{"compound": "rhombohedral CsRbO8BrCl", "space_group": "R3m", "method": "MN12-SX", "computed energy gap [eV]": 6.2}
{"compound": "monoclinic HfZr2VN4", "space_group": "C2", "method": "HSE", "computed energy gap [eV]": 0.0}
{"compound": "skippenite (Bi2Se2Te)", "space_group": "R-3m", "method": "evGW0@r2SCAN", "computed energy gap [eV]": 1.1, "expt.": "Bi2Se2Te (alloy, R-3m): band gap 0.25 eV (ARPES at 10-80 K)"}
{"compound": "anatase TiO2", "space_group": "I41/amd", "system": "-2% biaxial strain in the (001) plane", "method": "B3LYP", "computed energy gap [eV]": 4.2, "expt.": "unstrained TiO2 (I41/amd): optical gap 3.2 eV (the edge, not the first allowed direct transition, at room temperature, by optical absorption)"}
{"compound": "triclinic C6H8O4", "space_group": "P1", "system": "at 2 GPa", "method": "DFT-LDA", "computed energy gap [eV]": 2.9}
{"compound": "cubic Mg3Cu3Bi4", "space_group": "P-43m", "method": "DFT-LDA", "computed energy gap [eV]": 0.0}
{"compound": "tetragonal MgZnS2", "space_group": "P-4m2", "system": "+0.75% biaxial strain in the (001) plane", "method": "evGW0@PBEsol", "computed energy gap [eV]": 4.2}
{"compound": "monoclinic V2ReS6", "space_group": "Cm", "method": "HSE06+D3(BJ)", "computed energy gap [eV]": 0.0}
{"compound": "tetragonal C4H12Cl2CoN20", "space_group": "P4nc", "system": "at 16 GPa", "method": "r2SCAN+rVV10", "computed energy gap [eV]": 1.5}
{"compound": "orthorhombic C4H11NO2Te", "space_group": "Pmn21", "system": "at 1.5 GPa", "method": "rVV10", "computed energy gap [eV]": 1.9}
{"compound": "tetragonal Hf2TiRu", "space_group": "P4/mmm", "system": "+1.5% biaxial strain in the (001) plane", "method": "rVV10", "computed energy gap [eV]": 0.0}
{"compound": "monoclinic C3Cl3N3", "space_group": "C2/c", "system": "at 4 GPa", "method": "DD-r2SCANH", "computed energy gap [eV]": 6.4}
{"compound": "TaNb3B4", "space_group": "Pm-3m", "system": "+1.6% uniaxial strain along [110], other dimensions held", "method": "SG4", "computed energy gap [eV]": 0.0}
{"compound": "orthorhombic Ba4TiRuO8", "space_group": "Cmmm", "system": "on the lattice of Sr4TiRuO8", "method": "HSE", "computed energy gap [eV]": 1.5}
{"compound": "orthorhombic Ba2IrPtIn4", "space_group": "Amm2", "system": "+1% uniaxial strain along [010]", "method": "r²SCAN", "computed energy gap [eV]": 0.0}
{"compound": "monoclinic Mg2PbZnTe4", "space_group": "Pm", "method": "HSE", "computed energy gap [eV]": 1.3}
{"compound": "orthorhombic Tl2GeClBr3", "space_group": "Immm", "method": "DFT-LDA", "computed energy gap [eV]": 1.1}
{"compound": "PbVS3", "space_group": "Cmc21", "method": "GGA-PBEsol", "computed energy gap [eV]": 0.0}
{"compound": "CsK5P2", "space_group": "P3m1", "method": "WC", "computed energy gap [eV]": 0.2}
{"compound": "Ge5Si10C", "space_group": "P3m1", "system": "+1% biaxial strain in the (0001) plane", "method": "HSE", "computed energy gap [eV]": 0.0}
{"compound": "AlGa3N4", "space_group": "Amm2", "method": "GGA-PBEsol", "computed energy gap [eV]": 2.2, "expt.": "Al0.25Ga0.75N (alloy): optical gap 4.2 eV (film, nanostructure, 10 K, approximate absorption edge, waveguide layer in GaN quantum dot heterostructure, photoluminescence excitation)"}
{"compound": "rhombohedral MgHg2Zn2Te5", "space_group": "R3m", "method": "HSE", "computed energy gap [eV]": 1.0}
{"compound": "tetragonal ErSb2O4Cl", "space_group": "P4/mmm", "method": "r²SCAN", "remark": "doubtful: the run may have ended in a false, metastable or unconverged electronic or spin state", "computed energy gap [eV]": 0.0}
{"compound": "orthorhombic H3GaNF3", "space_group": "Aem2", "system": "+2.25% biaxial strain in the (010) plane", "method": "HSE06@PBE", "computed energy gap [eV]": 7.5}
{"compound": "monoclinic C2Cl3N", "space_group": "P21/c", "system": "at 1.5 GPa", "method": "DD-PBE0", "computed energy gap [eV]": 7.5}
{"compound": "tetragonal SrNiGe3", "space_group": "I4mm", "method": "WC", "computed energy gap [eV]": 0.0}
{"compound": "cubic Sc2GeO4", "space_group": "Fd-3m", "system": "at 12 GPa", "method": "DD-PBE0", "computed energy gap [eV]": 2.8}
{"compound": "wurtzite BeO", "space_group": "P63mc", "system": "+5.4% shear strain between [11-20] and [1-100]", "method": "GGA-PBEsol", "computed energy gap [eV]": 7.4, "expt.": "unstrained BeO (P63mc): band gap 10.5 eV (300 K, average over anisotropy)"}
{"compound": "L21 VCo2Sn", "method": "DFT-LDA", "computed energy gap [eV]": 0.0}
{"compound": "hexagonal MnGa2Al6", "space_group": "P-62m", "system": "P-62m order with 67% unlike pairs", "method": "DFT-LDA", "remark": "not the ground state; doubtful", "computed energy gap [eV]": 0.0}
{"compound": "trigonal SrNb2Se6", "space_group": "P-31m", "method": "HSE", "computed energy gap [eV]": 1.2}
{"compound": "tetragonal Cu2In5GaP4S4", "space_group": "I-42m", "method": "GGA-PBEsol", "remark": "doubtful: the gap is so narrow that the bands may be crossed or inverted", "computed energy gap [eV]": 0.1}